Calculated properties

Au3Ge [Pmmn] by WC -> mean density of states in a window of roughly ±0.4 eV centred on E_F 0.279 states/eV per atom
MgPb2SSe2 [Cmc2_1] by PBEsol -> ρ 6.593 g/cc, average distance from each atom to its closest neighbor 2.638 Å, cell length a 17.11 Å, length of lattice vector b 6.088 Å, lattice parameter c 6.080 Å, average nearest-neighbor distance at the 4-coordinate Pb site 2.965 Å
Al4Se4TeS [Pmm2] by mBJ -> hole effective mass (harmonic mean over directions) 1.886 mₑ
Hf2PtS2Se4 [Cm], +2% [001] uniaxial strain by rev-vdW-DF2 -> theoretical band gap 0.69 eV
InBi (indium monobismuthide) [P4/nmm], -2.4% isotropic strain within the (100) plane by r2SCAN -> lattice parameter c 5.184 Å, ρ 8.745 g/cc, average distance from each atom to its closest neighbor 3.068 Å, minimum first-shell distance around Bi 3.068 Å, d_max from Bi to its first coordination shell 3.095 Å, strain perpendicular to the (100) plane 2.363 %; vs observed: unstrained InBi (P4/nmm): a = 5.015, c = 4.78 Å
ZrSn3S8 [Cm] by HSE06+D3(BJ) -> theoretical E_g^dir 1.633 eV
YMnCuP2 [I-4m2] by PBEsol (remark: not the ground state) -> ρ 6.237 g/cc, average distance from each atom to its closest neighbor 2.419 Å, cell length a 3.804 Å, lattice parameter c 9.909 Å, average nearest-neighbor distance at the 4-coordinate Cu site 2.286 Å
Sc5SeP4 [R-3m] by r2SCAN -> mean density of states in a window of roughly ±0.2 eV centred on E_F 0.218 states/eV per atom
μ-phase Ta7Ni6 by AM05 -> volume 14.0 Å3/atom
Hg3Sn3Se4Te2 [C2/m] by rMS-RPBEl (remark: doubtful: it includes the strain energy of another functional's geometry) -> ΔE_f -0.14 eV per atom
LiZrPdTl [P-43m] by r²SCAN+rVV10 (remark: doubtful: it includes the strain energy of another functional's geometry) -> ΔE_f -0.38 eV per atom
HfTi5Sn4 [P4/m], +0.75% biaxial strain in the (001) plane by r2SCAN -> strain perpendicular to the (001) plane -0.788 %
DyHO2 [P21/m] by OFR2 -> maximum local spin moment 4.808 μB; vs observed: ordered moment = 9.4 μB (monoclinic, for Dy, 4.2 K)
low cristobalite (silicon(IV) oxide) by SevenNet-0 (machine-learned potential) -> volume 15.4 Å3/atom; vs observed: volume = 14.35 Å³/atom (diffraction)
InGa4PAs4 [R3m], P = 2 GPa by evGW0@PBEsol -> theoretical band gap 1.18 eV
cubic double perovskite strontium nickel tungstate by r2SCAN -> volume 12.3 Å3/atom; vs observed: Sr2NiWO6 (I4/m): volume = 12.22 Å³/atom (diffraction)
CaCoAuSi2 [I-4m2] by HSE06 -> net magnetic moment μ 0.38 Bohr magnetons per atom
V4C2GaSn [P-6m2] by SCAN+rVV10 (remark: doubtful: it includes the strain energy of another functional's geometry) -> ΔE_f -0.50 eV per atom
BaNb5O8 [P4/m], -0.75% isotropic strain within the (001) plane by r2SCAN -> volume 12.7 Å3/atom
ordered Ge2.5Si2.5C [Cm], +1.6% [010] uniaxial strain by BLYP -> mean density of states in a window of roughly ±0.4 eV centred on E_F 0.108 states/eV per atom
YLu2NbO7 [Cmcm], at the lattice parameters of LaLu2NbO7 by PBEsol (remark: doubtful) -> m_e* 1.63 mₑ
CeMnCuGe2 [I-4m2] by r²SCAN+SOC -> net magnetic moment μ 0.93 Bohr magnetons per atom
SrCo4P3 [P4/mmm] by HSE06 -> mean density of states in a window of roughly ±0.2 eV centred on E_F 0.248 states/eV per atom
TlHgBr3 [Pm-3m] by optB86b-vdW -> mean density of states in a window of roughly ±0.2 eV centred on E_F 0.168 states/eV per atom